First-principles data

| Compound | Symmetry | Method | V/N [Å³ per atom] | measured |
|---|---|---|---|---|
| Re2Ca2LiCsO10 | Cmcm, no. 63 | DFT (r2SCAN) | 16.4 | - |
| CdBeGe2As4 | Pc, no. 7 | DFT (r2SCAN) | 22.4 | - |
| BaSr4Sc10Zr10Sb10S5 | I4/m | DFT (r2SCAN) | 24.4 | - |
| alpha-Be3N2 | - | r²SCAN+rVV10 | 6.7 | volume = 6.75 Å³/atom (diffraction) |
| Ag16PbBe8Ge7O32 | I-4 | hybrid DFT (HSE06) | 12.1 | - |
| yttrium scandium nitride YScN2 | R-3m, no. 166 | DFT (r2SCAN) | 13.0 | - |
| Mg2InTaO6 | R3 | DFT (r2SCAN) | 11.3 | - |
| RbHf6Ti9C12O6 | P-31m | DFT (r2SCAN) | 12.9 | - |
| NiCu2Zn2 | I4/mmm | DFT (r2SCAN) | 11.9 | - |
| thorium zirconium telluride ThZr2Te | P4_2/n, no. 86 | DFT (r2SCAN) | 26.0 | - |
| lithium gold tantalum oxide LiAu2TaO4 | C2/c, no. 15 | hybrid DFT (HSE06) | 13.0 | - |
| ZnCd3Hf11Mg6KB30 | P31m, no. 157 | DFT (r2SCAN) | 12.8 | - |
| ZnSn3O7 | Cc | DFT (r2SCAN) | 11.7 | - |
| cesium palladium iodide Cs6PdI4 | R-3c, no. 167 | r²SCAN+rVV10 | 51.8 | - |
| Os3As2S4 | P2_1, no. 4 | DFT (r2SCAN) | 16.2 | - |
| U3Hf4P8 | R-3m | DFT (r2SCAN) | 20.9 | - |
| SnAl3GaIn3Zn3SbN12 | P1, no. 1 | r²SCAN+rVV10 | 12.7 | - |
| scandium titanium germanide Sc2Ti3Ge4 | Pnma, no. 62 | DFT (r2SCAN) | 17.3 | - |
| Mg3TiNi2 intermetallic | Fd-3m, no. 227 | DFT (r2SCAN) | 16.1 | - |
| LuIrAl4GeSi | R3m | DFT (r2SCAN) | 18.6 | - |
| Lu3GeSi4 | Imma | DFT (r2SCAN) | 18.7 | - |
| monoclinic Li2ZrO3 | C2/c | hybrid DFT (HSE06) | 10.1 | - |
| Re4ThBaSi4C2 | P4/mmm, no. 123 | DFT (r2SCAN) | 16.2 | - |
| cadmium tin sulfide CdSn4S8 | F-43m, no. 216 | r²SCAN+U | 24.3 | - |